{"formula": "tetragonal MnFe2Ni2", "sg": "P4/mmm", "case": "Cr_Fe defect (next to 4 Fe, 4 Mn and 4 Ni), with 25% chromium", "xc": "r²SCAN", "remark": "doubtful", "lattice constant a [Å]": 2.560, "lattice constant c [Å]": 17.83, "mean distance from the doped site to its 12 nearest neighbours [Å]": 2.569, "change in volume per atom [%]": -1.049}
{"formula": "tetragonal GaAl5P6", "sg": "P-4m2", "xc": "r²SCAN", "lattice constant a [Å]": 3.872, "lattice constant c [Å]": 16.42}
{"formula": "tetragonal TiAl3", "sg": "I4/mmm", "case": "Sc_Al defect (site 2 of 5), with 8.33% scandium", "xc": "r²SCAN", "lattice constant a [Å]": 3.897, "lattice constant c [Å]": 34.13, "mean distance from the doped site to its 12 nearest neighbours [Å]": 2.910, "change in volume per atom [%]": 3.870}
{"formula": "tetragonal In4GaAs2Sb3", "sg": "I-4m2", "xc": "r²SCAN", "lattice constant a [Å]": 4.454, "lattice constant c [Å]": 31.41}
{"formula": "orthorhombic SrNi2Si", "sg": "Pmmn", "xc": "r²SCAN", "lattice constant a [Å]": 3.993, "lattice constant b [Å]": 6.480, "lattice constant c [Å]": 5.673, "density [g/cm³]": 5.274, "mean distance to the nearest neighbour [Å]": 2.491, "shortest distance between two atoms [Å]": 2.324, "experiment": "a = 4.03, b = 6.512, c = 5.684 Å (X-ray diffraction, on the paper's own axes)"}
{"formula": "triclinic Y5Ir2", "sg": "P-1", "case": "Pd_Ir defect, 1-in-8 replacement", "xc": "r²SCAN", "lattice constant a [Å]": 6.551, "lattice constant b [Å]": 7.196, "lattice constant c [Å]": 8.589, "mean distance from the doped site to its 8 nearest neighbours [Å]": 3.020, "change in volume per atom [%]": 0.588}
{"formula": "orthorhombic Mn2CoAl2B2", "sg": "Cmmm", "case": "Fe_Co defect, 1-in-5 replacement", "xc": "PBEsol", "lattice constant a [Å]": 2.854, "lattice constant b [Å]": 16.60, "lattice constant c [Å]": 2.817, "mean distance from the doped site to its 8 nearest neighbours [Å]": 2.424, "change in volume per atom [%]": -0.138}
{"formula": "Ce2Ru2Al", "case": "film, in (010) orientation,, thickness ≈ 10 Å", "xc": "PBEsol", "lattice constant a [Å]": 5.829, "lattice constant b [Å]": 6.780, "mean distance to the nearest neighbour [Å]": 2.545, "height between the outermost atoms [Å]": 8.332}
{"formula": "TeAsI", "sg": "C2/m", "case": "Sb substituting for As, 1 in 12", "xc": "r2SCAN+D3(BJ)", "lattice constant a [Å]": 13.77, "lattice constant b [Å]": 4.077, "lattice constant c [Å]": 9.128, "mean distance from the doped site to its 5 nearest neighbours [Å]": 3.012, "change in volume per atom [%]": 1.046}
{"formula": "orthorhombic Zr3SnN", "sg": "Cmcm", "xc": "r²SCAN", "lattice constant a [Å]": 3.470, "lattice constant b [Å]": 11.79, "lattice constant c [Å]": 8.982}
{"formula": "AgCuAl", "sg": "I4mm", "xc": "r²SCAN", "lattice constant a [Å]": 3.113, "lattice constant c [Å]": 8.863, "density [g/cm³]": 7.673, "mean distance to the nearest neighbour [Å]": 2.591, "shortest distance between two atoms [Å]": 2.532}
{"formula": "cubic MgGa5O8", "sg": "F-43m", "case": "N_O defect (next to 4 Ga), with 6.25% nitrogen", "xc": "r²SCAN", "lattice constant a [Å]": 8.385, "mean distance from the doped site to its 4 nearest neighbours [Å]": 1.944, "change in volume per atom [%]": -1.639}